SevenNet-0 (machine-learned potential) run on tetragonal Cu₂PF (P-4m2) finished: polycrystalline shear modulus in the Voigt-Reuss-Hill approximation = 16.73 GPa, polycrystalline Young's modulus (Hill) = 47.40 GPa, single-crystal elastic constant C11 = 115.3 GPa, single-crystal elastic constant C12 = 50.48 GPa, single-crystal elastic constant C13 = 98.69 GPa, single-crystal elastic constant C33 = 252.5 GPa
rev-vdW-DF2 run on cubic Te (tellurium) (Pm-3m), orthorhombic Pmma input geometry finished: volume = 32.3 Å³ per atom [experiment: Te (P3121): volume 33.94 Å³/atom (diffraction)]
PBEsol run on monoclinic La₃Se₄Br (C2/m) finished: calculated band gap = 0.55 eV
PBE run on tetragonal Sr₂RuNbO₆ (I4/m), under biaxial strain of +1.5% in the (001) plane finished: net spin moment = 0.08 μB/atom
PBE run on trigonal Pb₅HgS₃Te₃ (P3m1) finished: volume = 38.9 Å³ per atom
r²SCAN run on β-disilver telluride (P2₁/c), biaxially strained by +1.6% in the (010) plane, cell otherwise fixed finished: calculated band gap = 0.00 eV [experiment: unstrained Ag2Te (P21/c): band gap 0.06 eV]
PBEsol run on CdIn2Se4 (Fmm2) finished: crystallographic density Dx = 5.572 g cm⁻³, mean nearest-neighbour distance = 2.614 Å [experiment: CdIn2Se4 (P-42m): density 5.54 g/cm³ (direct experimental density, not x-ray)]
PET-OMat-S (machine-learned potential) run on trigonal AuAg₂Sb (P3m1) finished: volume = 20.3 Å³ per atom
r²SCAN run on hexagonal LiCuS (P6₃/mmc), biaxially strained by +3% in the (0001) plane, cell otherwise fixed finished: hole effective mass mh* harmonically averaged over directions = 0.347 m_e, energy relative to the unstrained structure = 19.75 meV per atom, average in-plane normal stress (+ tensile, − compressive) = 6.577 GPa
PBE+U run on trigonal CsCuVO₄ (P31c) finished: highest spin magnetic moment among all atomic sites = 0.580 Bohr magnetons
PBEsol run on orthorhombic Mg₃ZnF₈ (Cmmm) finished: electron effective mass m* = 0.53 m_e
GLLB-SC run on monoclinic Hf₃TiO₈ (P2/m) finished: calculated lowest direct bandgap = 4.521 eV
GLLB-SC run on hexagonal GeTe (germanium(II) telluride) (P6₃/mmc), in the SnTe lattice (remark: doubtful) finished: hole effective mass mh* harmonically averaged over directions = 0.212 m_e [experiment: GeTe (R3m): hole mass 0.3 m_e (2e+20 carriers per cm³, density-of-states)]
SevenNet-0 (machine-learned potential) run on hexagonal CrHI (P6₃/mmc) (remark: without LO-TO splitting) finished: top zone-centre optical mode = 2548 cm^-1
PBE+U run on monoclinic Gd₃Cu₄Ga₇ (C2/m) finished: highest spin magnetic moment among all atomic sites = 6.960 Bohr magnetons
PBEsol run on trigonal W₃ZrN₄ (P3m1) (remark: doubtful: it includes the strain energy of another functional's geometry) finished: formation energy from the elements = -0.41 eV atom⁻¹
PBEsol run on tetragonal Ba₂LiScO₄ (P4/mmm), under biaxial strain of +1% in the (001) plane finished: lattice constant a = 4.150 Å, c = 7.965 Å, crystallographic density Dx = 4.728 g cm⁻³, mean nearest-neighbour distance = 2.129 Å, shortest O–neighbor distance in the first coordination shell = 1.770 Å, longest center-to-vertex distance in the O coordination polyhedron = 2.075 Å
PBEsol run on tetragonal LiCuPbN₂ (P-4m2) (remark: without LO-TO splitting) finished: top zone-centre optical mode = 476 cm^-1
PBEsol run on orthorhombic Pd₃Au₃Sn₂ (Pmm2), pressurized to 12 GPa finished: volume = 15.9 Å³ per atom
revPBE run on monoclinic SrZrNi₄P₄ (C2/m) (remark: doubtful: it includes the strain energy of another functional's geometry) finished: formation energy from the elements = -0.77 eV atom⁻¹
LDA run on cubic WO₃ (tungstia) (Pm-3m) finished: calculated band gap = 0.56 eV [experiment: WO3 (monoclinic): band gap 2.6 eV (approximate value)]
HSE06@PBE run on tetragonal Sr₂H₂ClBr (P4mm), uniaxially strained by +1.6% along [100] finished: calculated band gap = 5.04 eV
PBE+D3(BJ) run on O1-nickel(IV) oxide (remark: doubtful) finished: average high-frequency dielectric constant = 13.04
PBEsol run on monoclinic Na₃Li₃CdBr₈ (C2/m), under biaxial strain of -1.5% in the (100) plane finished: energy relative to the unstrained structure = 1.462 meV per atom, average in-plane normal stress (+ tensile, − compressive) = -0.646 GPa
PBE+D3(BJ) run on AlCl3 (C2/m), -2.4% biaxial strain in the (001) plane finished: minimum optical phonon frequency ω_min at the Γ point (imaginary modes negative) = 118.9 cm^-1, average high-frequency dielectric constant = 3.165, orientationally averaged refractive index in the long-wavelength limit = 1.779 [experiment: unstrained AlCl3 (C2/m): refractive index 1.56 (at 589 nm)]
PBEsol run on orthorhombic SnGe (Pmma) finished: volume = 28.6 Å³ per atom
CHGNet 0.3.0+D3(BJ) (machine-learned potential) run on KYS2 (R-3m), at 1 GPa (remark: without LO-TO splitting) finished: top zone-centre optical mode = 237 cm^-1
PBE run on monoclinic In₂GaAlN₄ (Cm), biaxially strained by +2% in the (001) plane, cell otherwise fixed finished: mean nearest-neighbour distance = 2.018 Å, shortest Al–neighbor distance in the first coordination shell = 1.901 Å, longest center-to-vertex distance in the Al coordination polyhedron = 2.021 Å
LDA run on monoclinic TaNbV₂N₄ (Pm), uniaxial [100] strain of +1.5%, laterally clamped finished: average DOS within approximately ±0.4 eV of the Fermi level = 0.179 states/eV per atom
SevenNet-0 (machine-learned potential) run on rhombohedral Cs₂Pb₂Br₃Cl₃ (R-3m) finished: volume = 40.6 Å³ per atom
PBE+D3(BJ) run on tetragonal MgSnO₂ (P4mm), pressurized to 4 GPa finished: lattice constant a = 3.828 Å, c = 4.107 Å, crystallographic density Dx = 4.830 g cm⁻³, mean nearest-neighbour distance = 2.043 Å, shortest O–neighbor distance in the first coordination shell = 1.990 Å, longest center-to-vertex distance in the O coordination polyhedron = 2.201 Å
PBEsol run on delta′-dititanium nitride, under biaxial strain of +1% in the (001) plane finished: lattice constant a = 4.149 Å, c = 8.724 Å, crystallographic density Dx = 4.854 g cm⁻³, mean nearest-neighbour distance = 2.024 Å, shortest Ti–neighbor distance in the first coordination shell = 2.024 Å, longest center-to-vertex distance in the Ti coordination polyhedron = 2.080 Å [experiment: unstrained Ti2N (P42/mnm): density 4.91 g/cm³ (X-ray density); unstrained Ti2N (δ', I41/amd): a = 4.144, c = 8.787 Å]